| Compound | Space group | System | Theory | Atomic volume [Å3/atom] | expt. |
|---|---|---|---|---|---|
| monoclinic Sc$_2$RbCsO$_4$ | P2/m, monoclinic | - | r2SCAN+rVV10 | 15.2 | - |
| PbHg2Zr4N3 | P-3m1 | - | r²SCAN | 16.8 | - |
| orthorhombic AcS | Cmcm, orthorhombic | - | r²SCAN | 28.6 | - |
| monoclinic Cu$_2$NiBa$_3$ | C2/m, monoclinic | - | r²SCAN | 35.0 | - |
| tetragonal Th$_2$N$_2$BrCl | P4mm, tetragonal | - | r²SCAN | 20.6 | - |
| hexagonal Zn$_3$Sr$_4$F$_{14}$ | P$\bar{6}$2m, hexagonal | - | r²SCAN | 13.4 | Zn3Sr4F14 (Cm): volume 13.49 Å³/atom (294 K, diffraction) |
| rhombohedral SbTe$_3$ | R$\bar{3}$m, rhombohedral | - | r2SCAN+rVV10 | 31.4 | - |
| monoclinic BaCa$_2$O$_6$ | C2/c, monoclinic | - | r2SCAN+rVV10 | 13.8 | - |
| Ac3Al3O9H | P1 | no spin | r²SCAN | 11.1 | - |
| orthorhombic GaPtMg | Pnma, orthorhombic | - | r²SCAN | 16.8 | - |
| cubic Zr$_7$N$_8$ | Fm$\bar{3}$m, cubic | - | r2SCAN+rVV10 | 12.6 | - |
| tetragonal CdP$_2$O$_6$ | I$\bar{4}$, tetragonal | - | r²SCAN | 18.7 | CdP2O6 (C2/c): volume 13.41 Å³/atom (296 K, diffraction) |